formula	symmetry	case	functional	remark	result	measured
HgMgS4Zn2	P3m1, No. 156	-2.4% (0001) biaxial strain	PET-OMat-S (machine-learned potential)	-	volume per atom 21.8 Å3/atom	-
RbKTe3	Cmc21	-	r²SCAN	doubtful	electron band mass 0.48 m₀	-
AlC2TaTi2	P6_3/mmc, No. 194	-2.4% (0001) biaxial strain	LDA	-	N(E) within ~0.4 eV of EF 0.355 states/eV per atom	-
Li2NbO6Ta	R3, No. 146	+2% strain along [0001], no Poisson relaxation	GGA-PBE	-	theoretical minimum direct band gap 3.445 eV	-
Ba4O15SnZr5	Cmmm, No. 65	-	GGA-PBEsol	doubtful: it includes the strain energy of another functional's geometry	formation energy -3.32 eV/atom	-
Li2O3Ti	C2/c, No. 15	-2.4% (001) biaxial strain	r²SCAN	-	electron band mass 1.02 m₀	-
LiNaO6Ti4	P-3m1, No. 164	-	GGA-PBE	-	formation energy -2.49 eV/atom	-
Lu2MgO4	I4/mmm, No. 139	-	SevenNet-l3i5 (machine-learned potential)	without LO-TO splitting	highest-frequency Γ mode without LO–TO splitting 894 cm-1	-
La3Sn	Pm-3m, No. 221	-	GGA-PBEsol	-	volume per atom 30.9 Å3/atom	volume 33.65 Å³/atom (diffraction)
GeO6SiSn	P1, No. 1	-1.5% (001) biaxial strain	r²SCAN+rVV10	-	theoretical minimum direct band gap 3.791 eV	-
ellisite (AsS3Tl3)	R3m, No. 160	-	r²SCAN	-	volume per atom 27.6 Å3/atom	volume 26.41 Å³/atom (diffraction)
F5Li2OSb	P3_1, No. 144	(0001) biaxial strain, ε∥ = +1.6%, ε⊥ = 0	PW91	-	theoretical band gap Eg 2.44 eV	-
CoFe2Pt	P2/m, No. 10	-	LDA	-	N(E) within ~0.2 eV of EF 1.123 states/eV per atom; mean Fermi velocity ⟨vF⟩ 2.558 10⁵ m/s; spin polarization around the Fermi energy -58.43 %; maximum spin magnetic moment on a single atom 2.683 μB	-
TiW2	Fmmm, No. 69	-	GGA-PBEsol	-	N(E) within ~0.2 eV of EF 1.015 states/eV per atom; mean Fermi velocity ⟨vF⟩ 4.473 10⁵ m/s	-
Al5N4As	I-4	-	GGA-PBEsol	-	εs 11.1	-
AlInSb2	P3m1, No. 156	at the lattice parameters of GaAlSb2	GGA-PBE	-	reciprocal of the direction-averaged inverse hole effective mass 0.127 m₀	-